Calculated properties

With LDA, we obtain for a (10-11)-oriented surface of BaCd2Sb2 (P-3m1) (slab thickness = 11.0 Å) an electron affinity χ of 3.28 eV.
Calculations on a (100)-oriented surface of KMgBi (P4/nmm) (slab thickness = 12.2 Å) with PBEsol yield an electron affinity χ of 3.19 eV.
Calculations on Bi substituting for S (next to 1 Ta and 2 W) in TaNbW2S8 (Pmm2) (12.5% Bi) with r²SCAN yield an electronic density of states near the Fermi level (within about 0.4 eV) of 0.360 states/eV per atom.
Calculations on a (010)-oriented surface of ScTiN2 (Pmmn) (slab thickness = 4.4 Å) with LDA yield a surface energy σ of 1.72 J/m^2.
Calculations on a substitutional arsenic impurity at the selenium site in CdCr2Se4 (I4_1/amd) (1-in-16 replacement) with B3LYP (remark: doubtful: the step to a band edge, which was taken from another method's bands, may not hold here) yield a calculated largest Eg near the Fermi energy of 0.627 eV and a calculated HOMO-LUMO energy gap ΔEHL of 0.000 eV. In the lab, undoped CdCr2Se4 (spinel) shows a band gap of 1.3 eV (direct).
Calculations on a thin film exposing the (100) face of Ag3Sn (approximately 7 Å thick, with Au on the outermost Ag sites) with SCAN yield a WF of 4.76 eV.
With SevenNet-l3i5 (machine-learned potential), we obtain for CdZn3S4 (Amm2) a formation energy of -0.71 eV/atom.
Calculations on a (100)-oriented surface of Au9HgSn2 (C2) (slab thickness = 8.7 Å) with PBE yield a WF of 4.47 eV.
Calculations on a sheet of Bi2InSbTe3Se3 (Cm) (2 layers) with PBE+D3(BJ) (remark: doubtful) yield an electron affinity χ of 4.73 eV.
Calculations on Mo substituting for Nb (site 1 of 4) in TaNb2N3 (Cm) (1 in 12) with SevenNet-0+D3(BJ) (machine-learned potential) yield a substitutional energy of 1.57 eV.
With PBE, we obtain for matlockite-type BaFCl a bulk modulus of 41 GPa. Experimentally, BaFCl (P4/nmm) has a bulk modulus of 44 GPa (single crystal, 298 K, ultrasonic pulse echo and Brillouin scattering).
With PBE, we obtain for the (010) surface of Nb2AsP (Imm2) (3.4 Å film) a valence band maximum below the vacuum level of 4.95 eV.
With WC, we obtain for NbN (Amm2) (ε_biaxial = -1.2%, strain plane (10-10)) an electronic density of states near the Fermi level (within about 0.4 eV) of 0.138 states/eV per atom.
With PBE, we obtain for a (001)-oriented surface of PtSn4 (Ccce) (slab thickness = 6.5 Å) a surface energy σ of 0.57 J/m^2.
Calculations on the (100) surface of HfTiN (Cmmm) (10.4 Å film) with PBE yield a WF of 3.48 eV.
Calculations on a (110)-oriented surface of HfTiGe2Si2 (F222) (slab thickness = 10.7 Å) with r2SCAN+rVV10 yield an electronic density of states near the Fermi level (within about 0.2 eV) of 0.420 states/eV per atom.
With HSE06@PBE, we obtain for a sheet of InTe (P-6m2) (3 layers) a calculated smallest valence-to-conduction band gap at the same k-point of 1.220 eV. Measurements on InTe (P63/mmc) find a band gap of 1.8 eV (film, 2 layers, scanning tunnelling spectroscopy).
With PBE+D3(BJ), we obtain for a neutral Li interstitial in WSTe (P-3m1) (under -2.25% of biaxial strain in the (0001) plane (on the ordered crystal's own axes), 24-atom cell) a largest host-atom relaxation distance of 0.063 Å.
Calculations on Bi substituting for Cd in defect chalcopyrite CdAl2Se4 (I-4) (1 in 5) with r²SCAN yield a substitutional energy of 2.47 eV.
Calculations on BaTeS2 (P-42_1m) with PBE yield a formation energy of -1.07 eV/atom.
Calculations on a (100)-oriented surface of BiCuSeO (P4/nmm) (slab thickness = 3.9 Å) with HSE06 yield a valence band maximum below the vacuum level of 4.19 eV.
Calculations on the (010) surface of Al2InGaTe3Se (Immm) (14.6 Å film) with LDA yield an electronic density of states near the Fermi level (within about 0.2 eV) of 0.449 states/eV per atom.
Calculations on the (010) surface of PbZrS3 (Pnma) (5.6 Å film) with LDA yield a surface energy σ of 0.81 J/m^2.
With PBEsol, we obtain for a (11-20)-oriented surface of Ga2NP (P3m1) (slab thickness = 3.5 Å) a valence band maximum below the vacuum level of 5.50 eV.
Calculations on hexagonal close-packed Ni with PBE yield an electronic density of states near the Fermi level (within about 0.2 eV) of 2.062 states/eV per atom, a spin polarization P close to the Fermi level of -83.26 % and a maximum local spin moment of 0.697 μ_B. As measured, Ni (Fm-3m) has an ordered moment of 0.6 μB (for Ni, reduced to saturation at 0 K).
Calculations on RuCuAl4 (I422) with PBEsol yield an electronic density of states near the Fermi level (within about 0.4 eV) of 0.486 states/eV per atom.
Calculations on a neutral Lu vacancy in LuAu2In (Fm-3m) (32-atom cell) with WC yield an electronic density of states near the Fermi level (within about 0.4 eV) of 0.403 states/eV per atom.
With PBEsol, we obtain for a neutral Si vacancy in MgB2Si2 (P21/c) (30-atom cell) an electronic density of states near the Fermi level (within about 0.4 eV) of 0.325 states/eV per atom.
With PBE, we obtain for MnS2 (Pa-3) an electronic density of states near the Fermi level (within about 0.4 eV) of 0.530 states/eV per atom, a spin polarization P close to the Fermi level of -94.57 % and a maximum local spin moment of 1.076 μ_B. Measurements on MnS2 (pyrite, Pa-3) find an ordered moment of 5 μB (for Mn).
Calculations on the (010) surface of α-V2O5 (Pmmn) (5.8 Å film) with LDA yield a calculated smallest valence-to-conduction band gap at the same k-point of 1.621 eV. As measured, bulk V2O5 (Pmmn) has a smallest direct gap of 2.3 eV (powder, diffuse reflectance).
Calculations on an ultrathin sheet of In2S3 (R-3m) (1-layer-thick film) with r2SCAN+D3(BJ) yield a valence band maximum below the vacuum level of 7.21 eV.
With PBEsol, we obtain for a (11-20)-oriented surface of alpha-GeTe (R3m) (slab thickness = 4.2 Å) a mean NN distance of 2.759 Å, a film thickness measured between the outermost atomic centers of 2.222 Å and a min. internuclear distance of 2.759 Å.